Calculated properties

| Formula | Space group | System | experiment | Theory | Remark | Mean atomic volume [Å³/atom] |
|---|---|---|---|---|---|---|
| tetragonal Ir₈Ge | I4/mmm | - | - | GFN1-xTB (tight binding) | - | 13.7 |
| CaAuMg3 | I4mm | - | - | MACE-MPA-0 (machine-learned potential) | - | 25.2 |
| monoclinic SiTe (silicon monotelluride) | C2 | +1% uniaxial strain along [100] | - | HSE06+D3 | - | 31.1 |
| AgAuSn | F-43m | - | - | HSE06 | - | 22.5 |
| PbSi5Ge6 | P3m1 | at 0.5 GPa | - | MACE-MPA-0 (machine-learned potential) | - | 23.1 |
| triclinic Zn₄BiAs₂ | P1 | - | - | PET-OMat-S (machine-learned potential) | - | 21.8 |
| tetragonal Au₂NiIn | I4/mmm | - | - | MS1 | - | 16.0 |
| TiVNb2S8 | P-3m1 | - | - | r²SCAN+D3(BJ) | - | 18.8 |
| Pb4ZnS5 | I4 | - | - | r²SCAN | - | 25.0 |
| K2ReF6 | P-3m1 | - | volume 15.34 Å³/atom (diffraction) | r²SCAN | - | 14.9 |
| orthorhombic In₂BiS₄ | Imma | +1.5% uniaxial strain along [010] | - | PBEsol | - | 25.5 |
| Ni3AgSn2Sb | Cm | -1.5% biaxial strain in the (100) plane | - | HISS | - | 16.8 |
| rhombohedral Nb₆Pt₇ | R3̄m | - | - | PBEsol | - | 16.4 |
| cubic Pb₇SnTe₈ | Fm3̄m | - | - | MACE-MPA-0 (machine-learned potential) | - | 35.1 |
| monoclinic Sn₂GeSe₃ | C2/m | C2/m order | - | PBEsol | - | 24.6 |
| AlGa | R-3m | -1.5% biaxial strain in the (0001) plane | - | LDA | doubtful: the k-mesh, or the interpolation on it, may be too coarse | 16.1 |